Within r2SCAN meta-GGA, SrZrN₂ (space group R3̄m) is found to have a ΔH_f of -1.56 eV per atom.
Within HSE06 hybrid DFT, KSb (space group P2₁/c) is found to have a calculated band gap of 1.23 eV. When it is measured, the band gap is 0.9 eV.
Within r2SCAN meta-GGA, EuIrP (space group P213) is found to have a ΔH_f of -1.22 eV per atom.
Within r2SCAN+rVV10, BaCu₂SnSe₄ (space group Ama2) is found to have a crystal density of 5.56 g/cm³, an E_compound − E_competing phases of 4 meV atom⁻¹ and an E_coh per atom of 3.97 eV per atom. As measured, it has a density of 5.501 g/cm³ (orthorhombic, X-ray density).
Li₂AlMoO₄ (space group P2/c) was studied in HSE06 hybrid DFT, where its crystal density equals 4.95 g/cm³.
Within r2SCAN meta-GGA, LaPO₄ (space group P6₄22) is found to have a net magnetic moment μ of 0.00 μ_B/atom.
BaHgOSe (space group P6₃mc) was studied in r2SCAN+rVV10, where its cell volume per atom equals 25.2 Å3/atom.
Within r2SCAN meta-GGA, Li₂MgSiO₄ (space group P2/c) is found to have a crystal density of 3.32 g/cm³, an E_compound − E_competing phases of 110 meV atom⁻¹ and an E_coh per atom of 5.32 eV per atom.
Within r2SCAN+U, Ra₂MnCl₆ (space group P3̄) is found to have a largest local moment of 4.51 μ_B, a μ_0M of 0.00 T and an E(lowest non-FM order) − E(FM) of -0.7 meV per magnetic atom.
Within r2SCAN meta-GGA, Cs2SbCl6 (space group P4/mmm) is found to have a ΔH_f of -1.62 eV per atom.
Within r2SCAN meta-GGA, CsAgPdCl₆ (space group F4̄3m) is found to have a cell volume per atom of 27.8 Å3/atom.
Within HSE06 hybrid DFT, NaF (space group P6₃/mmc) is found to have a cell volume per atom of 15.1 Å3/atom. As measured, NaF (Fm-3m) has a volume of 12.44 Å³/atom (303 K, diffraction).
Li₄MgFeN₄ (space group Pmmn) was studied in r2SCAN meta-GGA, where its ΔH_f equals -0.49 eV per atom.
Within DD-r2SCANH with spin-orbit coupling, BaLu2O4 (space group Pnma) is found to have a calculated band gap of 5.70 eV.
Na₆BiSb (space group R3̄m) was studied in DFT (PBE), where its cell volume per atom equals 27.6 Å3/atom.
Cs₂LiCoCl₆ (space group Pnnm) was studied in r2SCAN+rVV10, where its cell volume per atom equals 25.5 Å3/atom.
Within r2SCAN meta-GGA, Li₃Tc₃Ir₄Pd₂ (space group P6̄m2) is found to have a crystal density of 12.91 g/cm³, an E_coh per atom of 5.29 eV per atom and a D(E_F) of 0.60 per eV per atom.
Within r2SCAN meta-GGA, NaRhGe (space group Pnma) is found to have a net magnetic moment μ of 0.00 μ_B/atom.
Within r2SCAN+U, Li₂MnFeO₄ (space group C2/c) is found to have a net magnetic moment μ of 0.00 μ_B/atom.
Pt₄B₃ (space group R3m) was studied in r2SCAN meta-GGA, where its crystal density equals 15.62 g/cm³, its E_coh per atom equals 6.04 eV per atom and its D(E_F) equals 0.20 per eV per atom.
Li₂Ni₇ (space group P3̄1m) was studied in r2SCAN meta-GGA, where its largest local moment equals 0.68 μ_B, its μ_0M equals 0.49 T, its absolute DOS spin polarization at E_F equals 65 % and its E(lowest non-FM order) − E(FM) equals 11 meV per magnetic atom.
Within r2SCAN meta-GGA, YSbAs (space group P1̄) is found to have a cell volume per atom of 25.5 Å3/atom.
orthorhombic antiperovskite Ca₃SiO (space group Pnma) was studied in r2SCAN meta-GGA, where its crystal density equals 2.63 g/cm³, its E_compound − E_competing phases equals -26 meV atom⁻¹ and its E_coh per atom equals 4.39 eV per atom.
BaCu₂O₂ (space group I4₁/amd) was studied in DFT (PBEsol), where its net magnetic moment μ equals 0.00 μ_B/atom.